DFT results

La2Ir4AlSn3 (P-4m2)
functional: r2SCAN meta-GGA
density of states within about 0.4 eV of the Fermi energy: 0.581 states/eV per atom

cubic trivanadium silicide, Cr-on-Si substitution, 1 of 8 replaced
functional: optPBE-vdW
density of states within about 0.4 eV of the Fermi energy: 1.195 states/eV per atom

iron disilicide (P4/mmm, #123), Cr-on-Fe substitution, 1 of 8 replaced
functional: optB86b-vdW
density of states within about 0.4 eV of the Fermi energy: 0.344 states/eV per atom

Ta2MoRh9 (P4/mmm, #123), neutral Rh-site vacancy (site 4 of 4), 48-site supercell
functional: r2SCAN meta-GGA
density of states within about 0.4 eV of the Fermi energy: 0.609 states/eV per atom

Ag2Cu3Al8 (Cmmm, #65), neutral antisite Ag on the Cu sublattice (14-fold site), 26-site supercell
functional: HISS
density of states within about 0.4 eV of the Fermi energy: 0.206 states/eV per atom

Pt3Sn2 (Cmcm, #63)
functional: r2SCAN+SOC
density of states within about 0.4 eV of the Fermi energy: 0.384 states/eV per atom

Nb3VMo2Si2 (Pmm2, #25)
functional: GGA-PBEsol
density of states within about 0.4 eV of the Fermi energy: 0.707 states/eV per atom
VRH shear modulus G: 118.3 GPa
Young's modulus (Voigt–Reuss–Hill average): 301.4 GPa
highest Γ-point phonon frequency of the simulation cell: 335.6 cm⁻¹
energy of mixing ΔE_mix (reference states: V2MoSi and Nb2MoSi, both in space group P42/mmc): 15.45 meV/atom
Poisson's ratio (Voigt–Reuss–Hill average): 0.273

Y3IrCuNiAl3 (P-6, #174)
functional: HSE06 hybrid DFT
density of states within about 0.4 eV of the Fermi energy: 0.612 states/eV per atom

D03 Cu3Al, Cd-on-Al substitution, 25% Cd doping
functional: GGA-PBEsol
remark: doubtful: the k-mesh, or the interpolation on it, may be too coarse
density of states within about 0.4 eV of the Fermi energy: 0.298 states/eV per atom

Pt3Al (P4/mbm, #127), Na-on-Pt substitution (site 3 of 3), 4.17% Na doping
functional: r2SCAN meta-GGA
density of states within about 0.4 eV of the Fermi energy: 0.465 states/eV per atom

Ba2MnPt3Sn4 (P-4m2, #115), neutral antisite Mn on the Pt sublattice (5-fold site), 30-site supercell
functional: r2SCAN meta-GGA
density of states within about 0.4 eV of the Fermi energy: 0.479 states/eV per atom
spin polarization near the Fermi level: -2.06 %
cell spin magnetic moment: 15.89 μ_B
maximum local spin moment: 4.186 μ_B

V6WMo (Amm2), neutral H interstitial, 32-atom cell
functional: r2SCAN meta-GGA
density of states within about 0.4 eV of the Fermi energy: 1.154 states/eV per atom

Mo3S3Br (R-3, #148), neutral Br-site vacancy, 28-site supercell
functional: MS0
density of states within about 0.4 eV of the Fermi energy: 0.538 states/eV per atom

americium(III) chloride (P63/m, #176), neutral Cl-site vacancy, 24-site supercell
functional: GGA-PBEsol
remark: doubtful
density of states within about 0.4 eV of the Fermi energy: 1.762 states/eV per atom
spin polarization near the Fermi level: 100 %

MgAu6Ag (P-6m2), Li substituting for Au (site 2 of 2), 1 in 18
functional: r2SCAN meta-GGA
density of states within about 0.4 eV of the Fermi energy: 0.276 states/eV per atom

PtPdTe3S, Cu-on-Pt substitution in a sheet, 1 of 4 replaced
functional: HSE12s
density of states within about 0.4 eV of the Fermi energy: 0.305 states/eV per atom

V5S8 (C2/m)
functional: r2SCAN meta-GGA
density of states within about 0.4 eV of the Fermi energy: 0.428 states/eV per atom
spin polarization near the Fermi level: 69.68 %
maximum local spin moment: 1.929 μ_B
experiment: ordered moment 1.5 μB (for V, neutron diffraction)

ZrPdSi (P31m, #157), Al-on-Si substitution (next to 6 Pd and 3 Zr), 1 of 9 replaced
functional: r2SCAN meta-GGA
density of states within about 0.4 eV of the Fermi energy: 0.468 states/eV per atom

SrAu4Zn6 (P-6m2, #187), Cd-on-Au substitution (9-fold site), 12.5% Cd doping
functional: r2SCAN+SOC
density of states within about 0.4 eV of the Fermi energy: 0.351 states/eV per atom

MgAgCu2 (I-4m2, #119), neutral antisite Cu on the Ag sublattice, 32-site supercell
functional: r2SCAN+SOC
density of states within about 0.4 eV of the Fermi energy: 0.283 states/eV per atom

IrNi3 (P4/mmm, #123), In-on-Ir substitution, 1 of 8 replaced
functional: r2SCAN+rVV10
density of states within about 0.4 eV of the Fermi energy: 1.155 states/eV per atom
spin polarization near the Fermi level: -46.67 %
cell spin magnetic moment: 21.97 μ_B
maximum local spin moment: 0.890 μ_B

BaSr2Ru3O9 (R3m)
functional: MS1
density of states within about 0.4 eV of the Fermi energy: 0.579 states/eV per atom

D022 NbPd3, Au-on-Pd substitution (site 1 of 2), 1 of 27 replaced
functional: HSE06 hybrid DFT
density of states within about 0.4 eV of the Fermi energy: 0.363 states/eV per atom

Hf2TiN2 (C2/m, #12)
functional: r2SCAN-L
density of states within about 0.4 eV of the Fermi energy: 0.440 states/eV per atom